Computed values

## Mg2TiSiO6 (Cm), neutral oxygen vacancy defect (VO) (next to 1 Si), 30-atom supercell
PBE results
calculated largest energy gap near the Fermi level: 0.948 eV
calculated E_gap (HOMO-LUMO): 0.816 eV

## BInP2 (P-4m2), Zn substituting for In, 1 in 8
mBJ results
calculated largest energy gap near the Fermi level: 0.733 eV
calculated E_gap (HOMO-LUMO): 0.000 eV

## HfZrO4 (P-4m2), Bi substituting for Zr, 1 in 4
PW91 results
calculated largest energy gap near the Fermi level: 3.232 eV
calculated E_gap (HOMO-LUMO): 0.210 eV

## ScInAlN3 (P3m1)
PBEsol results
calculated largest energy gap near the Fermi level: 1.638 eV
calculated E_gap (HOMO-LUMO): 1.638 eV

## Ge3Si3N8 (P-6), neutral silicon on the germanium site (SiGe), 28-atom supercell
MS2 results
calculated largest energy gap near the Fermi level: 3.673 eV
calculated E_gap (HOMO-LUMO): 3.673 eV

## silicon carbide (P3m1)
LDA results
calculated largest energy gap near the Fermi level: 1.763 eV
calculated E_gap (HOMO-LUMO): 1.763 eV
lab value: SiC (6H): band gap = 3.0 eV (approximate value)

## Ga2AlAs3 (P1)
TPSS results
calculated largest energy gap near the Fermi level: 0.643 eV
calculated E_gap (HOMO-LUMO): 0.643 eV

## GeSi11 (P3m1), neutral Si-on-Ge antisite, 48-atom cell
HSEsol results
calculated largest energy gap near the Fermi level: 0.906 eV
calculated E_gap (HOMO-LUMO): 0.906 eV

## kochkarite (PbBi4Te7) (P-3m1)
HSE06@PBE results
calculated largest energy gap near the Fermi level: 0.540 eV
calculated E_gap (HOMO-LUMO): 0.540 eV
lab value: band gap = 0.2 eV

## InAl2GaO6 (R3)
LDA results
calculated largest energy gap near the Fermi level: 2.828 eV
calculated E_gap (HOMO-LUMO): 2.828 eV

## alpha-Ga4GeO8
HSE06@PBE results
calculated largest energy gap near the Fermi level: 3.767 eV
calculated E_gap (HOMO-LUMO): 3.767 eV

## galena (PbS) (Fm-3m), P substituting for S, 1 in 16
PBEsol results
calculated largest energy gap near the Fermi level: 0.225 eV
calculated E_gap (HOMO-LUMO): 0.000 eV
lab value: undoped PbS (cubic, Fm-3m): band gap = 0.41 eV (298 K)

## WMoO6 (Pm)
HSE06 results
calculated largest energy gap near the Fermi level: 2.634 eV
calculated E_gap (HOMO-LUMO): 2.634 eV

## Sn2SSe3 (P2/m)
HSE06 results
calculated largest energy gap near the Fermi level: 1.327 eV
calculated E_gap (HOMO-LUMO): 1.327 eV

## willemite-II silicon nitride, nitrogen-site carbon (CN), dopant: C, 6.25%
r2SCAN0 results
remark: doubtful
calculated largest energy gap near the Fermi level: 3.778 eV
lab value: undoped Si3N4 (amorphous): band gap = 5.0 eV (298 K)

## wurtzite aluminum phosphide, aluminum-site tin (SnAl), dopant: Sn, 5.56%
LDA results
calculated largest energy gap near the Fermi level: 1.422 eV
calculated E_gap (HOMO-LUMO): 0.000 eV
lab value: undoped AlP (phase not stated): band gap = 2.5 eV (indirect, at low temperature)

## GaAlPSb (P3m1)
LDA results
calculated largest energy gap near the Fermi level: 0.224 eV
calculated E_gap (HOMO-LUMO): 0.000 eV

## In3AlP4 (P-42m), phosphorus-site selenium (SeP), 12.5% Se doping, -2.4% biaxial strain in the (001) plane
r2SCAN results
calculated largest energy gap near the Fermi level: 1.252 eV
calculated E_gap (HOMO-LUMO): 0.000 eV
lab value: In3AlP4 (alloy, P63mc): band gap = 2.05 eV (nanostructure, 300 K, cathodoluminescence)

## Ca3PbF8 (Cmmm), fluorine-site sulfur (SF) (next to 3 Ca, 6 F and 1 Pb), site fraction 1/16
HSE06@PBE results
calculated largest energy gap near the Fermi level: 3.483 eV
calculated E_gap (HOMO-LUMO): 1.461 eV
net magnetic moment of the simulation cell (spin only): 1 μ_B
largest local spin magnetic moment μ_spin: 0.314 μ_B

## SnSi3O8 (Cmmm), oxygen-site nitrogen (NO) (next to 2 Si and 1 Sn), dopant: N, 6.25%
LDA results
calculated largest energy gap near the Fermi level: 3.058 eV
calculated E_gap (HOMO-LUMO): 0.267 eV

## NiSi3P4 (I-42m)
PBEsol results
calculated largest energy gap near the Fermi level: 0.266 eV
calculated E_gap (HOMO-LUMO): 0.266 eV

## Nb4Co4Sn3Pb (P-43m), As substituting for Sn, 1 in 6
PBE results
calculated largest energy gap near the Fermi level: 0.930 eV
calculated E_gap (HOMO-LUMO): 0.000 eV

## NaCl-type thallium(I) bromide, neutral hydrogen in an interstitial position (H_i), 32-atom supercell
PBEsol results
calculated largest energy gap near the Fermi level: 1.443 eV
calculated E_gap (HOMO-LUMO): 0.188 eV
lab value: undoped TlBr (Pm-3m): band gap = 2.68 eV

## BaPbSSe (R3m)
PBE results
calculated largest energy gap near the Fermi level: 1.668 eV
calculated E_gap (HOMO-LUMO): 1.668 eV